DFT results

## monoclinic digallium trisulfide [Cc]
DD-RSH-CAM results
calculated widest gap near the Fermi level: 3.419 eV
calculated gap between filled and empty levels: 3.419 eV
measured: band gap = 3.05 eV (monoclinic, single crystal, 300 K, thermoreflectance)

## (010) TiCoSn surface [Pnma], 8.1-Å-thick slab
HSE06 results
calculated band gap: 0.00 eV

## V3MoRu12 [Imm2]
r²SCAN results
bulk modulus: 296 GPa

## HfSe [I41md]
mBEEF results
remark: doubtful: the gap is so narrow that the bands may be crossed or inverted
calculated band gap: 0.03 eV

## GaSn7Si6Ge10 [P1], far pair
LDA results
remark: doubtful: it includes the strain energy of another functional's geometry
interaction energy of the pair (negative for attraction): 0.149 eV

## TaW3Mo8 [Immm], (001) surface, 9.4 Å film
PBEsol results
calculated band gap: 0.00 eV

## LaPd4ZnAl2 [R-3m], neutral La on the Al site (La_Al), 32-atom simulation cell
vdW-DF-C09 results
density of states within about 0.4 eV of the Fermi level: 0.466 states/eV per atom

## Al5Sb3Se3 [Pmm2]
HSE06 results
calculated band gap: 1.48 eV

## ordered In0.5Al0.5P0.25Sb0.5As0.25 [Cmm2]
MACE-MPA-0 (machine-learned potential) results
energy of formation: -0.23 eV per atom

## LuAgTe2 [P-3m1], substitutional As impurity at the Te site (As_Te), 1/18 substitution
r²SCAN results
substitution energy: 1.03 eV

## Y3IrAu2In3 [P-62m]
vdW-DF-C09 results
remark: doubtful: it includes the strain energy of another functional's geometry
energy of formation: -0.76 eV per atom

## Mg2TiO4 [Pbam], Bi substituting for Ti, 1 in 4
PBEsol results
calculated gap between filled and empty levels: 0.000 eV

## (100) B5P2AsSb2 surface [C2], 15.3-Å-thick slab
SCAN results
ionization potential: 4.96 eV

## ordered Hf2TiSi1.5Ge0.5 [Cm]
HSE06 results
energy of formation: -0.71 eV per atom

## Mg4Pt4Zn3In [P-43m]
HSE06 results
bulk modulus: 86 GPa

## ZrSnSe4 [Cmc21], substitutional Hf impurity at the Zr site (Hf_Zr), 1/6 substitution
DD-r²SCANH results
calculated widest gap near the Fermi level: 1.254 eV
calculated gap between filled and empty levels: 1.254 eV

## CaAsP2 [P-1]
HISS results
calculated smallest direct gap: 0.668 eV

## FePd3 [P63/mmc]
r²SCAN-L results
density of states within about 0.4 eV of the Fermi level: 0.830 states/eV per atom
spin polarisation near the Fermi level: -50.24 %
largest spin moment on one atom: 3.311 μB
measured: FePd3 (Cu3Au type, Pm-3m): ordered moment = 2.72 μB (for Fe, ordered state)

## TaPtSSe3 [P3m1]
rVV10 results
density of states within about 0.4 eV of the Fermi level: 0.371 states/eV per atom

## Nb2Co3Sn, (10-10) film, about 9 Å thick (on the ordered crystal's own axes)
PBEsol results
lattice constant a: 4.977 Å
lattice constant b: 7.768 Å
mean distance to the nearest neighbour: 2.371 Å
height between the outermost atoms: 7.364 Å

## (010) Pt4Pd3 surface [Immm], 3.9-Å-thick slab
HISS results
calculated band gap: 0.00 eV

## IrRhCo2 [I-4m2]
HSEsol results
net moment: 1.20 μB per atom

## rock-salt cadmium(II) selenide, substitutional Nb impurity at the Cd site (Nb_Cd), 1/16 substitution
HSE06 results
remark: doubtful: it includes the strain energy of another functional's geometry
substitution energy: 1.26 eV

## ordered Ta1.5Nb0.5CN [P-6m2], neutral Nb vacancy (V_Nb), 32-atom simulation cell
r²SCAN results
density of states within about 0.4 eV of the Fermi level: 0.397 states/eV per atom

## orthorhombic copper metagermanate [Pmma], substitutional Se impurity at the Ge site (Se_Ge), dopant: Se, 25%
optB88-vdW results
remark: not the ground state
net spin moment of the cell: 0.007 μB
largest spin moment on one atom: 0.001 μB

## (11-20) ordered Hg0.4Zn0.6Te surface [R3m], 8.8-Å-thick slab
r²SCAN+D3(BJ) results
remark: doubtful: it includes the strain energy of another functional's geometry
surface energy: 0.32 J/m²

## Hf2Ni3Cu4 [C2/m], (001) surface, 12.0 Å film
HSE06 results
density of states within about 0.2 eV of the Fermi level: 0.330 states/eV per atom

## HfPdZn4 [P4/mmm], neutral Pd on the Zn site (Pd_Zn) (13-fold site), 24-atom supercell, elemental reference states
PBEsol results
defect formation energy: -0.94 eV

## (110) ZnInSn surface [F-43m], 9.3-Å-thick slab
HISS results
remark: doubtful: it includes the strain energy of another functional's geometry
surface energy: 0.50 J/m²

## RuCoAl2 [Pmm2], neutral Ru on the Co site (Ru_Co) (next to 8 Al, 4 Co and 2 Ru), 24-atom simulation cell
r²SCAN results
mean outward shift of the defect site's first shell of neighbours: 0.019 Å
largest shift of a host atom: 0.033 Å

## ordered GeMgS1.5Te0.5 [Cm]
mBJ results
calculated band gap: 1.25 eV

## TiNb [P4/mmm]
vdW-DF-cx results
density of states within about 0.2 eV of the Fermi level: 1.513 states/eV per atom
mean Fermi velocity: 4.072 10⁵ m/s